First-principles data

r²SCAN gives an In substitutional on Si in TaSi2 (tantalum disilicide) (space group P3_212) (1 in every 18 substituted) a unit cell dimension a of 4.818 Å, a lattice constant c of 6.615 Å, a mean dopant–neighbour distance over the 14 closest atoms of 2.912 Å and a relative variation of the volume per atom of 2.457 %. GGA-PBEsol gives an O substitutional on F (site 2 of 2) in Ag2 F6 Mn1 (space group C2/m) (16.7% O-doped) a unit cell dimension a of 5.386 Å, a unit cell dimension b of 9.246 Å, a lattice constant c of 4.773 Å, an average nearest-neighbor distance at the doped site of 1.702 Å and a relative variation of the volume per atom of -4.042 %. r²SCAN gives a Cd substitutional on Hg in Ag2 Hg1 S1 Se3 Sn1 (space group Cm) (1 in every 4 substituted) a unit cell dimension a of 8.368 Å, a unit cell dimension b of 8.482 Å, a lattice constant c of 7.410 Å, a mean dopant–neighbour distance over the 4 closest atoms of 2.653 Å and a relative variation of the volume per atom of -0.180 %. HSE predicts that Ag2 Ga2 S1 Se3 (space group C2) has a unit cell dimension a of 12.35 Å, a unit cell dimension b of 6.004 Å, a lattice constant c of 5.923 Å, a volumetric mass density of 5.347 g/cc, an average nearest-neighbor distance of 2.412 Å and a conventional unit cell angle β of 118.0 deg. r²SCAN gives Zr2NbCN2 (space group I4/mmm) a unit cell dimension a of 3.209 Å and a lattice constant c of 13.81 Å. r²SCAN predicts that In substituting for Zn in W2Rh9Zn (space group P4/mmm) (1 in 4) has a unit cell dimension a of 3.835 Å, a lattice constant c of 11.50 Å, a mean dopant–neighbour distance over the 12 closest atoms of 2.780 Å and a relative variation of the volume per atom of 0.856 %. GGA-PBEsol predicts that Co substituting for Fe in RuFeSi (space group Cmcm) (12.5% Co) has a unit cell dimension a of 3.793 Å, a unit cell dimension b of 8.150 Å, a lattice constant c of 4.648 Å, a mean dopant–neighbour distance over the 12 closest atoms of 2.555 Å and a relative variation of the volume per atom of -0.188 %. r²SCAN gives a Ti substitutional on vanadium (site 5 of 5) in O12 V5 (space group P1) (10% Ti-doped) a unit cell dimension a of 4.862 Å, a unit cell dimension b of 5.239 Å, a lattice constant c of 7.437 Å, a mean dopant–neighbour distance over the 2 closest atoms of 1.798 Å and a relative variation of the volume per atom of 1.024 %. r²SCAN predicts that Cd5 Hg1 S2 Se4 (space group P3) has a unit cell dimension a of 7.419 Å and a lattice constant c of 6.992 Å. r²SCAN predicts that Al substituting for Si (next to 10 Ni) in CoNi7Si2Ge2 (space group Pm) (1 in 4) has a unit cell dimension a of 5.010 Å, a unit cell dimension b of 3.723 Å, a lattice constant c of 7.151 Å, a mean dopant–neighbour distance over the 10 closest atoms of 2.459 Å and a relative variation of the volume per atom of 0.339 %. r²SCAN predicts that P substituting for S in Rb2Cu2TiS4 (space group P42/mcm) (6.25% P) has a unit cell dimension a of 5.607 Å, a lattice constant c of 13.26 Å, a mean dopant–neighbour distance over the 3 closest atoms of 2.294 Å and a relative variation of the volume per atom of 0.311 %. r²SCAN predicts that an Y substitutional on Mg in wurtzite magnesium telluride (space group P6_3mc) (1 in every 24 substituted) has a unit cell dimension a of 4.603 Å, a lattice constant c of 7.461 Å, a mean dopant–neighbour distance over the 4 closest atoms of 2.991 Å and a relative variation of the volume per atom of 1.230 %. r²SCAN gives an As substitutional on Co in Al1 Co2 Si2 (space group P-3m1) (16.7% As-doped) a unit cell dimension a of 3.955 Å, a lattice constant c of 4.804 Å, a mean dopant–neighbour distance over the 11 closest atoms of 2.755 Å and a relative variation of the volume per atom of 8.143 %. r²SCAN gives a Nb substitutional on Cr in Au1 Cr1 Se4 (space group P2/m) (1 in every 4 substituted) a unit cell dimension a of 5.164 Å, a unit cell dimension b of 3.713 Å, a lattice constant c of 7.255 Å, a mean dopant–neighbour distance over the 6 closest atoms of 2.634 Å and a relative variation of the volume per atom of 2.193 %. In the lab, PdSe2 (distorted pyrite-type orthorhombic, Pbca) shows a density of 6.77 g/cm³. r²SCAN gives 1T-palladium diselenide a unit cell dimension a of 3.758 Å, a lattice constant c of 5.030 Å, a volumetric mass density of 7.134 g/cc, an average nearest-neighbor distance of 2.527 Å and a shortest interatomic distance of 2.527 Å. r2SCAN+D3(BJ) gives S8 Ta1 W3 (space group Imm2) a unit cell dimension a of 3.209 Å, a unit cell dimension b of 24.56 Å and a lattice constant c of 5.563 Å. r²SCAN predicts that a Mn substitutional on W in Cl6 Rb1 W1 (space group R-3m) (1 in every 4 substituted) has a unit cell dimension a of 9.520 Å, a lattice constant c of 8.591 Å, a mean dopant–neighbour distance over the 6 closest atoms of 2.287 Å and a relative variation of the volume per atom of -0.776 %. HSE predicts that K2NaGaI4 (space group P2/m) has a unit cell dimension a of 8.411 Å, a unit cell dimension b of 4.844 Å and a lattice constant c of 8.429 Å. r²SCAN predicts that Al2 Cu3 Ti1 (space group P6_3/mmc) has a unit cell dimension a of 4.102 Å and a lattice constant c of 11.11 Å. r²SCAN predicts that Ga3AlAs4 (space group P3m1) has a unit cell dimension a of 4.000 Å and a lattice constant c of 13.17 Å. r²SCAN gives Ga substituting for Sb (4-fold site) in Sr2PdCu4Sb3 (space group C222) (1 in 9) a unit cell dimension a of 6.261 Å, a unit cell dimension b of 6.273 Å, a lattice constant c of 10.57 Å, a mean dopant–neighbour distance over the 4 closest atoms of 2.479 Å and a relative variation of the volume per atom of -1.152 %. r²SCAN gives BaScZn2 (space group P4/mmm) a unit cell dimension a of 3.590 Å, a lattice constant c of 7.640 Å, a volumetric mass density of 5.278 g/cc, an average nearest-neighbor distance of 2.976 Å and a shortest interatomic distance of 2.746 Å. HSE predicts that a K substitutional on Ca in pyrochlore calcium pyroniobate (1 in every 8 substituted) has a unit cell dimension a of 10.45 Å, a mean dopant–neighbour distance over the 2 closest atoms of 2.444 Å and a relative variation of the volume per atom of 1.014 %. r²SCAN gives an In substitutional on Al (next to 4 N) in Al5 As1 N4 (space group Cm) (1 in every 15 substituted) a unit cell dimension a of 5.623 Å, a unit cell dimension b of 16.79 Å, a lattice constant c of 3.240 Å, a mean dopant–neighbour distance over the 4 closest atoms of 2.153 Å and a relative variation of the volume per atom of 3.200 %. r²SCAN predicts that MgAl2GeN4 (space group Pm) has a unit cell dimension a of 5.070 Å, a unit cell dimension b of 3.131 Å and a lattice constant c of 5.572 Å. When Bi6 Ca4 O13 (Amm2) is measured, a = 7.206 Å (X-ray diffraction, on the paper's own axes). r²SCAN gives Bi6 Ca4 O13 (space group Amm2) a unit cell dimension a of 7.225 Å, a unit cell dimension b of 17.48 Å and a lattice constant c of 5.936 Å. r2SCAN+D3(BJ) predicts that a Bi substitutional on Hf (site 2 of 3) in Hf3 S5 Se3 Zr1 (space group P3m1) (1 in every 9 substituted) has a unit cell dimension a of 3.704 Å, a lattice constant c of 23.98 Å, a mean dopant–neighbour distance over the 6 closest atoms of 2.724 Å and a relative variation of the volume per atom of 1.190 %. r²SCAN gives a Si substitutional on Ga (site 5 of 6) in As6 Ga6 In1 Sb1 (space group Cm) (1 in every 18 substituted) a unit cell dimension a of 7.121 Å, a unit cell dimension b of 4.115 Å, a lattice constant c of 23.52 Å, a mean dopant–neighbour distance over the 4 closest atoms of 2.417 Å and a relative variation of the volume per atom of 0.247 %. r²SCAN gives Al1 N4 Sc3 (space group P2/m) a unit cell dimension a of 5.417 Å, a unit cell dimension b of 3.117 Å and a lattice constant c of 10.33 Å. r²SCAN predicts that a vanadium substitutional on Zr (6-fold site) in Al2 C4 W3 Zr3 (space group P-3m1) (1 in every 12 substituted) has a unit cell dimension a of 3.126 Å, a lattice constant c of 19.26 Å, a mean dopant–neighbour distance over the 6 closest atoms of 2.216 Å and a relative variation of the volume per atom of -1.183 %. r²SCAN predicts that In1 Sc1 Se2 (space group R3m) has a unit cell dimension a of 3.899 Å and a lattice constant c of 23.31 Å. r²SCAN predicts that a Lu substitutional on Zr in monoclinic zirconium(IV) oxide (25% Lu-doped) has a unit cell dimension a of 5.286 Å, a unit cell dimension b of 5.237 Å, a lattice constant c of 5.343 Å, a mean dopant–neighbour distance over the 7 closest atoms of 2.238 Å and a relative variation of the volume per atom of 2.835 %.